When Sc2RuBi3O9 (P-3m1) is calculated with r2SCAN, the density is 8.083 g/cm³, the average nearest-neighbour interatomic distance is 2.113 Å, the lattice parameter a is 5.702 Å, the cell length c is 7.018 Å and the ⟨dNN⟩ (Sc site, 6-fold coordination) is 2.073 Å.
When C4H10F4GeS2 (P2_1/c) (at p = 6 GPa) is calculated with PBEsol (remark: doubtful), the reciprocal of the direction-averaged inverse hole effective mass is 6.447 m_0.
We ran MACE-MPA-0 (machine-learned potential) on Cu2CdO4 (I41/a) (-1.5% biaxial strain in the (001) plane) and found that its average volume per atom is 11 A^3/atom.
When Ni2In-type SrF2 (P6_3/mmc) (at p = 6 GPa) is calculated with PET-OMat-S (machine-learned potential), the average volume per atom is 14 A^3/atom. In experiments on SrF2 (Fm-3m) at ambient pressure, the volume is 16.26 Å³/atom (diffraction).
We ran LDA on Sn6Cu4AuCo (P-3m1) and found that its D(E) averaged from about 0.4 eV below to about 0.4 eV above EF is 0.456 states/eV per atom.
We ran r2SCAN on Mn2Hg2S3Te (Pmmm) (remark: not the ground state) and found that its density is 7.035 g/cm³, its average nearest-neighbour interatomic distance is 2.706 Å, its lattice parameter a is 3.869 Å, its lattice parameter b is 5.757 Å, its cell length c is 7.788 Å and its ⟨dNN⟩ (Mn site, 6-fold coordination) is 2.789 Å.
When Al2In3BP6 (P3m1) (at p = 6 GPa) is calculated with HSE06, the calculated VBM–CBM gap is 0.6 eV.
We ran vdW-DF-cx on Rb2MgHgF6 (Fm-3m) (remark: without LO-TO splitting) and found that its highest optical phonon frequency at Γ is 490 cm^-1.
When Al2NbTa2W3 (Pm) is calculated with PBEsol, the average volume per atom is 16 A^3/atom.
We ran r2SCAN+D3(BJ) on ordered GaTe0.25S0.75 (Pm) and found that its average volume per atom is 24 A^3/atom.
When PbLi2Dy (Fm-3m) (using the DyPd2Pb cell parameters) is calculated with PBEsol+U, the D(E) averaged from about 0.2 eV below to about 0.2 eV above EF is 1.386 states/eV per atom, the average vF is 0.565 10⁵ m/s, the DOS spin polarization near EF is -88.55 % and the maximum site-projected spin moment is 4.075 Bohr magnetons.
When TaTiYO6 (P-31c) is calculated with r2SCAN (remark: doubtful), the reciprocal of the direction-averaged inverse hole effective mass is 1.829 m_0.